Calculated properties

| Crystal | Space group | Case | Theory | Remark | Result | experiment |
|---|---|---|---|---|---|---|
| CdCr2VO6 | R3 | R3 order with 12% unlike pairs | r²SCAN+rVV10 | doubtful: it includes the strain energy of another functional's geometry | energy relative to the R3 order with 100% unlike pairs 5.084 meV/atom | - |
| monoclinic Ag₂BaSiS₃Se | #4 | - | DFT-r2SCAN | - | electron effective mass 0.23 m_e | - |
| tetragonal Al₂CuIr₂MnZr₂ | #115 | ordered P-4m2 structure with 67% unlike-atom pairs | DFT-r2SCAN | - | lattice constant a 4.469 Å; lattice constant c 6.111 Å; density 10.06 g/cm³; mean distance to the nearest neighbour 2.694 Å | - |
| rhombohedral Cr₂V₃ | #166 | - | DFT-PBEsol | - | theoretical band gap 0.00 eV | - |
| hexagonal MoSnS₂Te₂ | #187 | - | rev-vdW-DF2 | - | formation energy -0.26 eV/atom | - |
| monoclinic C₅FeSe₅ | #15 | - | DFT (LDA) | - | electron effective mass 3.82 m_e | - |
| cubic LiCs₂NF₆ | #225 | 6 GPa | WC | - | electron effective mass 1.81 m_e | - |
| monoclinic SbIn₃Te₆ | #11 | - | SevenNet-l3i5+D3(BJ) (machine-learned potential) | - | bulk modulus 25 GPa | - |
| hexagonal Nb₂SrBa₃O₉ | #194 | +2% (0001) biaxial strain | SevenNet-l3i5 (machine-learned potential) | - | energy relative to the unstrained cell 6.576 meV/atom; mean in-plane stress, positive in tension 2.984 GPa | - |
| Fe2Co2Ni | R3m | -1.2% biaxial strain in the (0001) plane | EAM (force field) | - | volume 11.1 Å³/atom | - |
| orthorhombic Rh₃Zr₂Hf | #71 | -1.5% (001) biaxial strain | DFT-PBEsol | - | volume 17.3 Å³/atom | - |
| monoclinic C₂H₄O₂SSe | #7 | 4.5 GPa | r²SCAN+D3(BJ) | - | volume 9.7 Å³/atom | C2H4O2SSe (Pc) at ambient pressure: volume 11.87 Å³/atom (173 K, diffraction) |
| V6CrRu | Cmmm | - | DFT-HSE06 | - | theoretical band gap 0.00 eV | - |
| tetragonal ScSbS | #129 | uniaxial [001] strain of +1.5% | DFT-PBEsol | - | density of states within about 0.2 eV of the Fermi level 0.117 states/eV per atom; energy relative to the unstrained cell 1.948 meV/atom; uniaxial stress, positive in tension 1.989 GPa | - |
| A15 iron | - | - | DFT-r2SCAN | - | theoretical band gap 0.00 eV | Fe (phase not stated): band gap 0 eV (a metal, no gap) |
| trigonal LuHBrI | #156 | - | rev-vdW-DF2 | - | volume 23.0 Å³/atom | - |
| carbon tetrafluoride phase II | - | - | HSE06+D3 | - | shortest distance from F to its first shell of neighbours 1.325 Å; longest distance from F to its first shell of neighbours 1.326 Å | - |
| Sr2MgRhO6 | R-3 | - | DFT-r2SCAN | - | formation energy -2.21 eV/atom | - |
| CBrN | P4/nmm | - | HSE06+D3 | - | volume 25.0 Å³/atom | - |
| Ni5PdIn2 | I4/mmm | - | DFT-r2SCAN | - | transverse speed of sound in a polycrystal 2.704 km/s; elastic Debye temperature 380.3 K | - |
| rhombohedral Cd₂Ga₃ | #166 | - | DFT-HSE06 | - | formation energy 0.12 eV/atom | - |
| monoclinic Ga₅InAl₂As₇Sb | #6 | - | DFT-HSE06 | - | theoretical band gap 0.42 eV | - |
| trigonal Pb₂BaTe₃ | #164 | - | GW (G0W0 from HSE06) | - | theoretical smallest direct gap 1.975 eV; median energy of the optical transitions 3.593 eV | - |
| cubic NiMoNb₂ | #225 | - | DFT-PBEsol | - | density of states within about 0.2 eV of the Fermi level 1.182 states/eV per atom; mean Fermi velocity 3.284 10⁵ m/s | - |